Computed values

Experimentally, TlBiS2 (R-3m) has a volume of 26.59 Å³/atom (295 K, diffraction). Within revPBE+D3, rhombohedral TlBiS2 (thallium bismuth disulfide) (R-3m) is found to have an atomic volume of 26.5 A^3/atom. In experiments on GaBO3 (R-3c), a = 4.571, c = 14.192 Å (single crystal, 293 K, single-crystal X-ray diffraction). Within optB88-vdW, calcite-type gallium orthoborate is found to have a unit-cell parameter a of 4.619 Å and a unit-cell parameter c of 14.313 Å.